Ta4NbVN6 [P-6] was studied in r2SCAN meta-GGA, where its lattice constant a equals 5.164 Å and its cell parameter along the c axis equals 5.738 Å.
A Cu substitutional on Si in HfNi$_2$Si$_2$ [I4/mmm, #139] (1/10 substitution) was studied in r2SCAN meta-GGA, where its lattice constant a equals 3.724 Å, its cell parameter along the c axis equals 9.633 Å, its mean dopant–neighbour distance over the 5 closest atoms equals 2.323 Å and its atomic volume change ΔΩ/Ω$_0$ equals 0.110 %.
Within r2SCAN meta-GGA, xilingolite (Pb$_3$Bi$_2$S$_6$) is found to have a lattice constant a of 13.62 Å, a b-axis lattice constant of 4.098 Å, a cell parameter along the c axis of 21.12 Å and a β angle of the conventional unit cell of 92.69 deg. Measurements on it find a = 13.511, b = 4.085, c = 20.649 Å (crystal structure refinement, on the paper's own axes).
Within DFT (PBEsol), U2N2Te [I4/mmm] is found to have a lattice constant a of 3.829 Å, a cell parameter along the c axis of 12.37 Å, a density of 11.57 g/cm³, a mean NN distance of 2.451 Å and a minimum interatomic distance of 2.230 Å. When it is measured, a = 3.963, c = 12.561 Å ((Na,Bi)2O2Cl type) and the density is 10.64 g/cm³ ((Na0.25Bi0.75)2O2Cl type, X-ray density).
Within HSE06+D3, Mo$_3$S$_5$Te [Cm, #8] is found to have a lattice constant a of 13.09 Å, a b-axis lattice constant of 3.195 Å, a cell parameter along the c axis of 9.862 Å, a density of 5.581 g/cm³, a mean NN distance of 2.412 Å and a β angle of the conventional unit cell of 123.8 deg.
An In substitutional on Ni in L12 Ni$_3$Fe (4.17% In substitution) was studied in DFT (PBEsol), where its lattice constant a equals 3.520 Å, its mean dopant–neighbour distance over the 12 closest atoms equals 2.574 Å and its atomic volume change ΔΩ/Ω$_0$ equals 2.755 %.
ordered Mg$_{0.75}$Zn$_{0.25}$Ga [Immm, #71] was studied in r2SCAN meta-GGA, where its lattice constant a equals 3.097 Å, its b-axis lattice constant equals 5.520 Å, its cell parameter along the c axis equals 17.38 Å, its density equals 4.665 g/cm³, its mean NN distance equals 2.673 Å and its minimum interatomic distance equals 2.553 Å.
Within DFT (PBEsol), UMn4P2 [P42/mnm] is found to have a lattice constant a of 6.964 Å and a cell parameter along the c axis of 3.575 Å.
Within r2SCAN meta-GGA, Hf$_3$Co$_2$Ni$_4$Si$_6$ [C2/m, #12] is found to have a lattice constant a of 10.34 Å, a b-axis lattice constant of 3.714 Å and a cell parameter along the c axis of 11.15 Å.
Within r2SCAN meta-GGA, Hf3Zr2CN4 [I4/mmm] is found to have a lattice constant a of 3.234 Å and a cell parameter along the c axis of 22.88 Å.
BaIr$_4$Si$_4$ [I4/m, #87] was studied in r2SCAN meta-GGA, where its lattice constant a equals 8.821 Å and its cell parameter along the c axis equals 4.079 Å.
Within DFT (PBEsol), Ni substituting for Al in B2 CoAl [Pm-3m] (1 in 16) is found to have a lattice constant a of 2.817 Å, a mean dopant–neighbour distance over the 8 closest atoms of 2.436 Å and an atomic volume change ΔΩ/Ω$_0$ of -0.538 %.
Sr$_5$Au$_2$Ga [Fmmm, #69] was studied in r2SCAN meta-GGA, where its lattice constant a equals 11.83 Å, its b-axis lattice constant equals 11.85 Å and its cell parameter along the c axis equals 15.53 Å.
Fe$_7$Rh [R-3m, #166] was studied in r2SCAN meta-GGA, where its lattice constant a equals 8.173 Å and its cell parameter along the c axis equals 10.12 Å.
In$_7$N$_2$PAs$_4$ [Imm2, #44] was studied in r2SCAN meta-GGA, where its lattice constant a equals 4.089 Å, its b-axis lattice constant equals 4.091 Å and its cell parameter along the c axis equals 39.80 Å.
Within r2SCAN meta-GGA, a Cd substitutional on W (6-fold site) in pentatungsten trisilicide [C2/c, #15] (1/20 substitution) is found to have a lattice constant a of 10.84 Å, a b-axis lattice constant of 9.627 Å, a cell parameter along the c axis of 4.975 Å, a mean dopant–neighbour distance over the 6 closest atoms of 2.610 Å and an atomic volume change ΔΩ/Ω$_0$ of 0.909 %.
Within r2SCAN+D3(BJ), a P substitutional on Se (next to 2 Hf and 1 V) in Hf$_2$ZrV$_2$Se$_{10}$ [C2/m, #12] (10% P substitution) is found to have a lattice constant a of 13.65 Å, a b-axis lattice constant of 3.607 Å, a cell parameter along the c axis of 13.87 Å, a mean dopant–neighbour distance over the 3 closest atoms of 2.467 Å and an atomic volume change ΔΩ/Ω$_0$ of -2.411 %.
Within r2SCAN meta-GGA, Y$_3$C [Immm, #71] is found to have a lattice constant a of 3.613 Å, a b-axis lattice constant of 5.016 Å and a cell parameter along the c axis of 11.42 Å.
An Ag substitutional on Ni in Ir$_2$Ni [I4/mmm, #139] (1/9 substitution) was studied in DFT (PBEsol), where its lattice constant a equals 2.687 Å, its cell parameter along the c axis equals 10.92 Å, its mean dopant–neighbour distance over the 12 closest atoms equals 2.677 Å and its atomic volume change ΔΩ/Ω$_0$ equals 1.845 %.
NaRhS$_2$ [P-3m1, #164] was studied in HSE06 hybrid DFT, where its lattice constant a equals 3.583 Å, its cell parameter along the c axis equals 6.364 Å, its density equals 4.459 g/cm³, its mean NN distance equals 2.508 Å and its minimum interatomic distance equals 2.387 Å.
Within r2SCAN meta-GGA, ordered LaAs$_{0.5}$Sb$_{0.5}$ [P6$_3$/mmc, #194] is found to have a lattice constant a of 4.485 Å, a cell parameter along the c axis of 15.16 Å, a density of 5.968 g/cm³, a mean NN distance of 3.168 Å and a minimum interatomic distance of 3.124 Å.
A (110) film of SrCa4Mg (about 8 Å thick (on the ordered crystal's own axes)) was studied in DFT (PBEsol), where its lattice constant a equals 5.673 Å, its b-axis lattice constant equals 14.57 Å, its mean NN distance equals 3.576 Å and its height difference Δz between the highest and lowest atoms equals 5.987 Å.
Mo$_2$Ru$_3$Co$_3$ [Amm2, #38] was studied in r2SCAN meta-GGA, where its lattice constant a equals 4.195 Å, its b-axis lattice constant equals 5.314 Å and its cell parameter along the c axis equals 9.126 Å.
Within r2SCAN meta-GGA, a Si substitutional on As in InGa$_2$AsSb$_2$ [Imm2, #44] (20% Si substitution) is found to have a lattice constant a of 4.318 Å, a b-axis lattice constant of 12.91 Å, a cell parameter along the c axis of 6.142 Å, a mean dopant–neighbour distance over the 4 closest atoms of 2.483 Å and an atomic volume change ΔΩ/Ω$_0$ of -0.355 %.
A (100)-cut slab of ZrMo$_4$ (~7 Å thick ({210} of the parent cubic lattice)) was studied in DFT (PBEsol), where its lattice constant a equals 3.172 Å, its b-axis lattice constant equals 7.163 Å, its mean NN distance equals 2.615 Å and its height difference Δz between the highest and lowest atoms equals 5.707 Å.
A S substitutional on Se in FrAu$_3$Se$_2$ [P-3m1, #164] (1/12 substitution) was studied in r2SCAN meta-GGA, where its lattice constant a equals 6.472 Å, its cell parameter along the c axis equals 5.330 Å, its mean dopant–neighbour distance over the 3 closest atoms equals 2.330 Å and its atomic volume change ΔΩ/Ω$_0$ equals -0.329 %.
MgCu2SiS4 [Pmn21] was studied in HSE06 hybrid DFT, where its lattice constant a equals 7.558 Å, its b-axis lattice constant equals 6.457 Å, its cell parameter along the c axis equals 6.189 Å, its density equals 3.384 g/cm³, its mean NN distance equals 2.215 Å and its mean separation ⟨d⟩ between sulfur and its 4 closest neighbors equals 2.312 Å. When it is measured, a = 7.563, b = 6.448, c = 6.179 Å (single crystal, single-crystal X-ray diffraction, on the paper's own axes) and the density is 3.392 g/cm³ (orthorhombic, from X-ray cell).
A Ta substitutional on vanadium (site 2 of 2) in NbV$_4$B$_6$ [Cmmm, #65] (1/16 substitution) was studied in DFT (PBEsol), where its lattice constant a equals 3.007 Å, its b-axis lattice constant equals 21.39 Å, its cell parameter along the c axis equals 3.102 Å, its mean dopant–neighbour distance over the 7 closest atoms equals 2.318 Å and its atomic volume change ΔΩ/Ω$_0$ equals 1.229 %.
Within r2SCAN meta-GGA, Si substituting for Sn in antiperovskite Ba3SnO [Pm-3m] (1 in 7) is found to have a lattice constant a of 5.455 Å, a mean dopant–neighbour distance over the 12 closest atoms of 3.821 Å and an atomic volume change ΔΩ/Ω$_0$ of -0.763 %.
Within r2SCAN meta-GGA, Ti2RhCuAl8 [P4/mmm] is found to have a lattice constant a of 4.152 Å and a cell parameter along the c axis of 12.40 Å.
A Pd substitutional on Sn in stannite Cu$_2$HgSnSe$_4$ (1/5 substitution) was studied in r2SCAN meta-GGA, where its lattice constant a equals 5.800 Å, its cell parameter along the c axis equals 11.54 Å, its mean dopant–neighbour distance over the 4 closest atoms equals 2.468 Å and its atomic volume change ΔΩ/Ω$_0$ equals -1.712 %.
Sc$_8$C$_3$N [R-3m, #166] was studied in r2SCAN meta-GGA, where its lattice constant a equals 6.606 Å and its cell parameter along the c axis equals 16.37 Å.